Calculated properties

compound	symmetry	system	theory	remark	result	measured
Y3Ru2Zn4	C2/m	+2% biaxial strain in the (001) plane	r²SCAN	-	a 11.07 Å; unit cell dimension b 4.218 Å; lattice parameter c 8.432 Å; ρ_calc 6.812 g cm⁻³; mean nearest-neighbor separation 2.669 Å; shortest Y nearest-neighbour distance 2.876 Å	-
Mo2Ga2C	P63/mmc, hexagonal	+1.6% uniaxial strain along [0001]	r²SCAN	-	a 3.033 Å; lattice parameter c 18.26 Å; ρ_calc 7.837 g cm⁻³; mean nearest-neighbor separation 2.269 Å; shortest C nearest-neighbour distance 2.119 Å; maximum first-shell bond length around carbon 2.119 Å	unstrained Mo2Ga2C (P63/mmc): a = 3.031, c = 18.11 Å
ε-Ti2N	P42/mnm	+2.4% biaxial strain in the (110) plane	r²SCAN	-	a 4.974 Å; lattice parameter c 3.100 Å; ρ_calc 4.755 g cm⁻³; mean nearest-neighbor separation 2.083 Å; shortest Ti nearest-neighbour distance 2.056 Å; maximum first-shell bond length around titanium 2.128 Å	unstrained Ti2N (P42/mnm): density = 4.91 g/cm³ (X-ray density); unstrained Ti2N (rutile, P42/mnm): a = 4.945, c = 3.034 Å
Zn5In2S8	I-4m2, tetragonal	+1.6% uniaxial strain along [110]	HSE06	-	a 7.768 Å; lattice parameter c 10.95 Å; ρ_calc 4.088 g cm⁻³; mean nearest-neighbor separation 2.347 Å; shortest S nearest-neighbour distance 2.314 Å; maximum first-shell bond length around sulfur 2.513 Å	-
La6In2C	Fm-3m	at 1.5 GPa	r²SCAN	-	a 10.22 Å; ρ_calc 6.692 g cm⁻³; mean nearest-neighbor separation 2.762 Å; shortest C nearest-neighbour distance 2.518 Å; maximum first-shell bond length around carbon 2.518 Å; ΔV/V_0 -3.629 %	-
C5H3BrOS	P21/c, monoclinic	-	HSE06+D3	-	a 4.325 Å; unit cell dimension b 8.409 Å; lattice parameter c 17.21 Å; ρ_calc 2.028 g cm⁻³; mean nearest-neighbor separation 1.279 Å; lattice angle β of the conventional cell 91.37 °	a = 4.117, b = 8.493, c = 17.163 Å (single crystal, 100 K, single-crystal diffraction, on the paper's own axes)
IrPtPdSi3	P4mm, tetragonal	at 20 GPa	r²SCAN	-	a 2.789 Å; lattice parameter c 9.851 Å; ρ_calc 12.52 g cm⁻³; mean nearest-neighbor separation 2.556 Å; average Ir-site bond length (8 nearest neighbors) 2.541 Å	-
Ru3Pd3Al5Sn	Cmm2, orthorhombic	+0.5% biaxial strain in the (001) plane	r²SCAN	-	a 4.381 Å; unit cell dimension b 13.15 Å; lattice parameter c 5.975 Å; ρ_calc 8.452 g cm⁻³; mean nearest-neighbor separation 2.593 Å; shortest Al nearest-neighbour distance 2.552 Å	-
TeO2Br2	P4/mmm	-	r²SCAN	-	a 3.834 Å; lattice parameter c 8.197 Å; ρ_calc 4.402 g cm⁻³; mean nearest-neighbor separation 2.161 Å	-
RhSn4	P3121, trigonal	-	r²SCAN	-	a 6.835 Å; lattice parameter c 8.653 Å; ρ_calc 8.222 g cm⁻³; mean nearest-neighbor separation 2.763 Å; shortest Rh nearest-neighbour distance 2.730 Å; maximum first-shell bond length around rhodium 2.853 Å	a = 6.774, c = 8.614 Å (single crystal, single-crystal X-ray diffraction)
Mg2MnSe3	Imm2	-	PBEsol	-	a 4.180 Å; unit cell dimension b 12.47 Å; lattice parameter c 5.871 Å; ρ_calc 3.694 g cm⁻³; mean nearest-neighbor separation 2.525 Å; shortest Mn nearest-neighbour distance 2.498 Å	-
La2NiAl4Ge2	I4/mmm, tetragonal	-	r²SCAN	-	a 4.259 Å; lattice parameter c 19.97 Å; ρ_calc 5.409 g cm⁻³; mean nearest-neighbor separation 2.682 Å; shortest La nearest-neighbour distance 3.071 Å; maximum first-shell bond length around lanthanum 3.243 Å	-
Cu2CdSnS2Se2	P1	-	r²SCAN	-	a 5.711 Å; unit cell dimension b 5.727 Å; lattice parameter c 6.875 Å; ρ_calc 5.276 g cm⁻³; mean nearest-neighbor separation 2.382 Å	-
beta-oxygen	-	at 1 GPa	HSE06+D3	doubtful: the pseudopotential, basis or grid may have caused an error	a 3.256 Å; lattice parameter c 10.78 Å; ρ_calc 1.610 g cm⁻³; ΔV/V_0 -13.68 %	O2 (β, R-3m) at ambient pressure: a = 3.307, c = 11.256 Å, density = 1.495 g/cm³ (crystallographic)
Fe4CoPdNi2	I4/mmm, tetragonal	-	PBEsol	-	a 3.580 Å; lattice parameter c 14.25 Å; ρ_calc 9.203 g cm⁻³; mean nearest-neighbor separation 2.492 Å	-
WMg6	Fm-3m, cubic	-	r²SCAN	-	a 8.472 Å; ρ_calc 3.601 g cm⁻³; mean nearest-neighbor separation 2.995 Å	-
N (nitrogen)	Cmcm, orthorhombic	at 3 GPa	r²SCAN+D3(BJ)	-	a 4.253 Å; unit cell dimension b 5.409 Å; lattice parameter c 5.153 Å; ρ_calc 1.570 g cm⁻³	N2 (solid) at ambient pressure: density = 1.026 g/cm³ (solid nitrogen, cryogenic)
MnAu2Ag6	P-1	+2% uniaxial strain along [100]	PBEsol	-	a 4.077 Å; unit cell dimension b 6.277 Å; lattice parameter c 6.470 Å; ρ_calc 12.23 g cm⁻³; mean nearest-neighbor separation 2.814 Å; shortest Au nearest-neighbour distance 2.800 Å	-
chalcopyrite silver gallium telluride	-	-1% uniaxial strain along [110]	HSE06	-	a 6.342 Å; lattice parameter c 12.22 Å; ρ_calc 5.846 g cm⁻³; mean nearest-neighbor separation 2.676 Å; shortest Te nearest-neighbour distance 2.638 Å; maximum first-shell bond length around tellurium 2.793 Å	unstrained AgGaTe2 (chalcopyrite, I-42d): a = 6.301, c = 11.96 Å (298 K), density = 6.05 g/cm³ (X-ray)
Hg2ZnSb2	P3m1, trigonal	-0.5% biaxial strain in the (0001) plane	r²SCAN	-	a 4.361 Å; lattice parameter c 7.891 Å; ρ_calc 9.071 g cm⁻³; mean nearest-neighbor separation 2.864 Å; shortest Sb nearest-neighbour distance 2.759 Å; maximum first-shell bond length around antimony 3.141 Å	-
Fe3CoPt2Ni2	Pmmm	+0.75% uniaxial strain along [100]	PBEsol	-	a 3.681 Å; unit cell dimension b 3.662 Å; lattice parameter c 7.147 Å; ρ_calc 12.65 g cm⁻³; mean nearest-neighbor separation 2.550 Å; shortest Fe nearest-neighbour distance 2.539 Å	-
CS2 (carbon disulfide)	P42/mnm, tetragonal	at 4 GPa	HSE06+D3	-	a 4.766 Å; lattice parameter c 5.509 Å; ρ_calc 2.020 g cm⁻³; mean nearest-neighbor separation 1.535 Å; S-site bond distance averaged over the first neighbor shell 1.535 Å	CS2 (phase not stated) at ambient pressure: density = 1.5539 g/cm³ (157.5 K)
CdAl2O4 (cadmium aluminate)	P-42m, tetragonal	-	PBEsol	-	a 4.238 Å; lattice parameter c 5.119 Å; ρ_calc 4.160 g cm⁻³; mean nearest-neighbor separation 1.840 Å	-
In2W3O12	Pbcn	-1.5% biaxial strain in the (001) plane	HSE06	-	a 13.39 Å; unit cell dimension b 9.572 Å; lattice parameter c 9.916 Å; ρ_calc 5.084 g cm⁻³; mean nearest-neighbor separation 1.803 Å; shortest O nearest-neighbour distance 1.758 Å	In2W3O12 (Pbcn): a = 13.382, b = 9.614, c = 9.713 Å (diffraction, on the paper's own axes)